Simulation summary

Task: estimate the RPA@r2SCAN result for AlB2-type calcium disilicide (#191).
Answer: formation enthalpy -0.21 eV/atom
In the lab, CaSi2 (6-layer polytype, R-3m) shows a formation enthalpy of -113.4 kJ/mol (powder, 298 K, Knudsen effusion mass spectrometry and microbalance).